Computed values

monoclinic Gd2GeO5 (10-1) [No. 14], O-terminated, with O and O beneath, from the bulk band edges
functional: r²SCAN
electron affinity: 2.15 eV

Y2WO6 [P2/c], (100) surface, ending in half a plane of YO2 over O, from the bulk band edges
functional: HSE06
electron affinity: 2.65 eV

quartz (silica) [No. 154], platinum at an interstitial site (Pt_i)
functional: r2SCAN with HSE06 band edges
remark: further charges may be stable
zero phonon line (electron capture at charge +1): 4.29 eV
relaxation energy (electron capture at charge +1): 1.44 eV
emission peak if radiative (electron capture at charge +1): 2.85 eV
emission width at 300 K (electron capture at charge +1): 0.79 eV

orthorhombic LiLa2HO3 (101) [No. 71], terminated by a half-occupied layer of LiO, with O beneath, from the bulk band edges
functional: HSE06
ionization potential: 4.75 eV

triclinic C10H15CaNO9P2 (001) [No. 2], H-terminated, with O beneath, from the bulk band edges
functional: r2SCAN+rVV10
ionization potential: 6.97 eV

LaNiIn [P-62m], (10-10) surface, ending in La over Ni
functional: r²SCAN
outer atoms move out from slab middle (La): -0.22 Å

rhombohedral lanthanum aluminate [No. 167], pair made of silicon substituting for aluminum and strontium substituting for lanthanum (Si_Al–Sr_La)
functional: r²SCAN
binding energy (positive if they attract) (Si_Al(+1) + Sr_La(-1) → Si_Al–Sr_La(0)): 0.14 eV

alpha-alumina, pair made of carbon substituting for aluminum and gallium substituting for aluminum (C_Al–Ga_Al)
functional: r²SCAN
remark: C_Al–Ga_Al(-4) has rearranged away from the named sites; the host may rearrange around C_Al–Ga_Al(-4); C_Al–Ga_Al(-4) may not be converged; C_Al–Ga_Al(-5) can rearrange into a lower defect; C_Al–Ga_Al(-5) has rearranged away from the named sites; the host may rearrange around C_Al–Ga_Al(-5); some electrons of C_Al–Ga_Al(-5) may be the host's own; C_Al–Ga_Al(-5) may not be converged
transition level above valence band (-4/-5): 7.23 eV

triclinic Y2Co(SO4)2(TeO3)2 [No. 2], neutral tellurium vacancy (V_Te), under tellurium-rich conditions
functional: r2SCAN+U
unrelaxed formation energy: 9.46 eV
change of net moment: 0.0 μB

triclinic Ga3AlO6 [No. 2], nitrogen substituting for oxygen (N_O), Wyckoff position 2i (0.45, 0.35, 0.94), at the chemical potential limit that most favours the defect
functional: r2SCAN with HSE06 band edges
remark: further charges may be stable
formation energy with Fermi level in mid gap: 2.67 eV

InxAl1−xAs (x = 0.756) [No. 216], configurationally random alloy
functional: r2SCAN+rVV10
formation energy: -0.41 eV per atom

HfSiO4 [I41/amd], interstitial N
functional: r2SCAN with HSE06 band edges
emission width at 300 K (electron capture at charge 0): 0.87 eV

monoclinic Sr2MgUO6 [No. 14], niobium substituting for uranium (Nb_U)
functional: r2SCAN with HSE06 band edges
unpaired electrons (charge +1): 0.00
unpaired electrons (charge 0): 1
unpaired electrons (charge -1): 0.00

zinc-blende aluminum arsenide, pair made of beryllium substituting for aluminum and the aluminum vacancy (Be_Al–V_Al)
functional: r²SCAN
remark: the host may rearrange around Be_Al–v_Al(0); Be_Al–v_Al can rearrange into a lower defect
transition level above valence band (0/-2): 0.72 eV

orthorhombic CaZnO2 (100) [No. 33], CaO-terminated, with Zn beneath, from the bulk band edges
functional: HSE06
ionization potential: 5.33 eV

Gd3YO6 [R-3], (21-34) surface, ending in GdO2 over Gd
functional: r²SCAN
filled surface states above valence top: 0.57 eV
empty surface states below conduction bottom: 1.05 eV
tensile surface stress averaged over directions: 0.1 N/m

L12 titanium trialuminide, interstitial aluminum (Al_i) diffusion, path: the easiest
functional: r2SCAN on a learned potential's paths
migration barrier: 0.11 eV

chalcopyrite CuBS2 (103), terminated by a half-occupied layer of S, with Cu beneath, from the bulk band edges
functional: HSE06
electron affinity: 3.70 eV

trigonal Hf2N2S [No. 164], sulfur-on-nitrogen antisite (S_N)
functional: r2SCAN with HSE06 band edges
transition level above valence band (+1/0): 1.75 eV
transition level below conduction band (+1/0): 0.01 eV

Ag2MgSiSe3S [Cm], Er on Ag's site
functional: r2SCAN with HSE06 band edges
remark: further charges may be stable
zero phonon line (hole capture at charge 0): 1.00 eV
relaxation energy (hole capture at charge 0): 0.65 eV
mean phonon energy (hole capture at charge 0): 18 meV
classical barrier to nonradiative capture (hole capture at charge 0): 0.04 eV

CaxSr1−xV4O9 (x = 0.625) [No. 85], configurationally random alloy
functional: r2SCAN+U
formation energy: -2.65 eV per atom

orthorhombic Ta2Pd3Se8 [No. 55], tantalum-on-palladium antisite (Ta_Pd), on the 4g position, fractional coordinates 0.14, 0.28, 0
functional: r2SCAN with HSE06 band edges
remark: further charges may be stable
transition level above valence band (+2/+1): 0.14 eV
transition level below conduction band (+2/+1): 1.10 eV
transition level above valence band (+1/0): 1.19 eV
transition level below conduction band (+1/0): 0.05 eV

monoclinic MnTi2Se6 [No. 12]
functional: r2SCAN+rVV10
exfoliation energy: 20.6 meV/Å²
exfoliation energy: 74 meV/atom
exfoliation energy from a better stacking: 20.9 meV/Å²
layer states at Fermi level: 0.18 per eV per atom
layer band overlap: 0.21 eV

orthorhombic PbVO3Cl [No. 62]
functional: r2SCAN+rVV10
computed least direct gap with spin-orbit coupling: 2.37 eV
experiment: band gap 2.25 eV (powder, diffuse reflectance)